Calculated properties

When a mercury-on-gallium substitution in Ga$_{2}$AlN$_{3}$ (space group Imm2) (on 1 of 10 sublattice sites) is calculated with DFT (LDA) (remark: doubtful: the moment doesn't fit the electron count, so bands are partly filled on this k-mesh), the total magnetization of the cell is 0.626 μ_B and the maximum spin magnetic moment on a single atom is 0.126 μ_B.
When a neutral Ga-on-P antisite in Ga3AlPAs3 (space group Pm) (32-atom cell, from the pure elements) is calculated with SCAN (remark: doubtful: it includes the strain energy of another functional's geometry), the formation enthalpy is 2.78 eV.
When a (11$\bar{2}$0)-oriented ordered Cd$_{0.5}$Zn$_{0.5}$Se surface (space group P3m1) (thickness t = 8.1 Å) is calculated with HSE06@PBE, the calculated minimum vertical band gap is 2.759 eV. Measurements on bulk Cd0.5Zn0.5Se (alloy, F-43m) find a band gap of 2.1 eV (experimental value quoted from Adachi's 2009 compilation).
When a sheet of AlIn2GaSe4 is calculated with DFT-PBE, the calculated energy band gap is 1.60 eV.